cubic mercury(II) telluride (space group F-43m) by vdW-DF-cx => elastic constant C33 49.1 GPa, elastic constant C44 18.4 GPa, elastic constant C66 18.4 GPa; vs expt.: C44 = 20.4 GPa (single crystal, 290 K)
siderite (iron(II) carbonate) by AM05 => elastic constant C33 128 GPa, elastic constant C44 43.8 GPa, elastic constant C66 53.3 GPa; vs expt.: C33 = 125 GPa (by Brillouin spectroscopy), C44 = 41 GPa (by Brillouin spectroscopy), C66 = 59 GPa (give or take 3, by Brillouin spectroscopy)
C15 NbCr2 by rVV10 => elastic constant C33 306 GPa, elastic constant C44 73.2 GPa, elastic constant C66 73.2 GPa
karelianite (divanadium trioxide) by vdW-DF-cx => elastic constant C33 421 GPa, elastic constant C44 162 GPa, elastic constant C66 100 GPa; vs expt.: C33 = 332 GPa (trigonal, single crystal, 293 K, ultrasonic), C44 = 80 GPa (trigonal, single crystal, 293 K, ultrasonic)
GdAl2 (space group Fd-3m) by vdW-DF-cx => elastic constant C33 170 GPa, elastic constant C44 60.7 GPa, elastic constant C66 60.7 GPa; vs expt.: C44 = 64.61 GPa (4 K, measured elastic constants)
B2 NiAl (space group Pm-3m) by MS2 => elastic constant C33 219 GPa, elastic constant C44 129 GPa, elastic constant C66 129 GPa; vs expt.: C44 = 112 GPa (B2, single crystal, 298 K)
C49 zirconium disilicide by optB86b-vdW => elastic constant C33 281 GPa, elastic constant C44 106 GPa, elastic constant C66 110 GPa
chalcopyrite zinc tin diarsenide by optB86b-vdW => elastic constant C33 86.0 GPa, elastic constant C44 40.9 GPa, elastic constant C66 41.0 GPa
rock-salt lithium chloride (space group Fm-3m) by BEEF-vdW => elastic constant C33 52.7 GPa, elastic constant C44 26.8 GPa, elastic constant C66 26.8 GPa; vs expt.: C44 = 24.6 GPa (NaCl structure, single crystal, 298 K, adiabatic, ultrasonic)
AlB2-type zirconium boride (space group P6/mmm) by SCAN => elastic constant C33 436 GPa, elastic constant C44 257 GPa, elastic constant C66 262 GPa; vs expt.: C33 = 436 GPa (single crystal, 300 K, rectangular parallelepiped resonance), C44 = 247.5 GPa (single crystal, 300 K), C66 = 255.4 GPa (single crystal, 300 K, rectangular parallelepiped resonance)
perovskite calcium metastannate by LAK => elastic constant C33 270 GPa, elastic constant C44 78.8 GPa, elastic constant C66 95.2 GPa
CrOCl (chromium(III) oxide chloride) (space group Pmmn) by r2SCAN+U+rVV10 => elastic constant C33 34.4 GPa, elastic constant C44 14.1 GPa, elastic constant C66 62.2 GPa
NdB6 (neodymium hexaboride) (space group Pm-3m) by DFT-LDA => elastic constant C33 500 GPa, elastic constant C44 72.4 GPa, elastic constant C66 72.4 GPa; vs expt.: C44 = 59 GPa (single crystal, 200 K, ultrasonic)
CaWO4 (calcium wolframate) (space group I41/a) by optB88-vdW => elastic constant C33 131 GPa, elastic constant C44 32.9 GPa, elastic constant C66 40.0 GPa; vs expt.: C33 = 125 GPa (scheelite, single crystal, 298 K), C44 = 34 GPa (single crystal, 293 K), C66 = 44.9 GPa (single crystal, 293 K)
dhcp lanthanum metal by LAK => elastic constant C33 48.1 GPa, elastic constant C44 11.6 GPa, elastic constant C66 13.1 GPa
B20 cobalt monosilicide by B3LYP => elastic constant C33 321 GPa, elastic constant C44 121 GPa, elastic constant C66 121 GPa; vs expt.: C44 = 115.9 GPa (single crystal, 300 K)